Calculations on La3YO6 (No. 156) (uniaxially strained by -3% along [1-100], zero transverse strain) with DFT-PBE yield a mean nearest-neighbour (NN) spacing of 2.353 angstrom, a d_min(La–first shell) of 2.303 angstrom and a maximum first-shell La–neighbour separation r_max of 2.673 angstrom. With rigid-ion Morse (force field), we obtain for orthorhombic perovskite barium titanate ((100) biaxial strain, ε = -1.2%) (remark: doubtful) a strain-induced change in total energy of 2.533 meV/atom and an avg. in-plane stress (+ = tension) of -2.671 GPa. With rSCAN, we obtain for PtCu4 (No. 166) an electronic density of states near the Fermi level (within about 0.2 eV) of 0.322 states/eV per atom. With DFT (LDA), we obtain for AuTlAsCl (P3m1) (at 4 GPa) (remark: doubtful) a mean magnitude of the group velocity on the Fermi surface of 2.827 10⁵ m/s. With HSE06@PBE, we obtain for HfSnO4 (No. 115) a computed energy gap of 3.2 eV. Calculations on CuBiOTe (No. 129) ((001) biaxial strain, ε = -0.5%) with MACE-MPA-0 (machine-learned potential) yield an average volume per atom of 20 Å³ per atom. Calculations on ordered Hf0.5Zr0.25Ti0.25O2 (No. 12) ((001) biaxial strain, ε = -0.75%) with PET-OMAD-S+D3(BJ) (machine-learned potential) yield a strain-induced change in total energy of 1.267 meV/atom and an avg. in-plane stress (+ = tension) of -2.328 GPa. With vdW-DF-cx, we obtain for Mg2PbP2 (P-4m2) a formation energy per atom of -0.3 eV atom⁻¹. With LAK, we obtain for K2LiMnF6 (No. 225) an electronic density of states near the Fermi level (within about 0.2 eV) of 0.440 states/eV per atom, a spin polarization ratio near the Fermi energy of 100 % and a largest atomic spin magnetic moment of 3.760 μB. Calculations on LaFe2P2 (No. 139) with DFT-r2SCAN yield an average volume per atom of 16 Å³ per atom. With DFT-PBE, we obtain for calcium zirconate (No. 221) (at the lattice parameters of CaTiO3) a mean nearest-neighbour (NN) spacing of 2.102 angstrom and an avg. NN distance at the Zr site (6 neighbors) of 1.941 angstrom. With DFT (LDA), we obtain for cobalt monofluoride (No. 225) (at p = 10 GPa) a magnetic moment of 1.1 Bohr magnetons per atom. With DFT-r2SCAN, we obtain for tetrairon nitride (No. 215) a magnetic moment of 1.9 Bohr magnetons per atom. Experimentally, Fe4N (Pm-3m) has a saturation moment per atom of 1.772 μB (powder, magnetization). With DFT-PBE, we obtain for ordered Mg0.625Zn0.375S (No. 160) (at p = 5 GPa) an electron band mass of 0.41 m_e. With MACE-MPA-0 (machine-learned potential), we obtain for Al2HgSn (No. 8) (remark: doubtful) a lowest zone-centre optic mode frequency (negative when imaginary) of 28.74 1/cm. With DFT-PBEsol, we obtain for Ta2RuCo (No. 123) (remark: not the ground state) an a-axis length of 3.022 angstrom, a cell parameter along the c axis of 6.452 angstrom, a density ρ of 14.71 g/cm^3 and a mean nearest-neighbour (NN) spacing of 2.658 angstrom. Calculations on CoCuSn8 (No. 21) with SevenNet-l3i5 (machine-learned potential) (remark: without LO-TO splitting) yield a highest Γ-point phonon frequency of 153 1/cm. With TPSS, we obtain for ordered Hf0.25Ti0.75 (No. 47) (remark: doubtful: it includes the strain energy of another functional's geometry) a formation energy per atom of 0.1 eV atom⁻¹. With DFT-PBE, we obtain for RbGeBrI2 (No. 8) an average volume per atom of 45 Å³ per atom. With DFT-PBE, we obtain for AuLi7O4 (No. 166) (at p = 16 GPa) an average volume per atom of 10 Å³ per atom. Calculations on Al2PAs (P3m1) with DFT-r2SCAN yield a computed energy gap of 2.0 eV. Calculations on MgCo2O3 (P3m1) with AM05+U yield an electron band mass of 0.27 m_e. Calculations on cadmium selenate (No. 63) with DFT-PBE yield an average volume per atom of 15 Å³ per atom. Calculations on CuPt-ordered In0.5Ga0.5As (No. 160) ((0001) biaxial strain, ε = -1.5%) with PET-OMAD-S (machine-learned potential) yield a lowest zone-centre optic mode frequency (negative when imaginary) of 41.12 1/cm.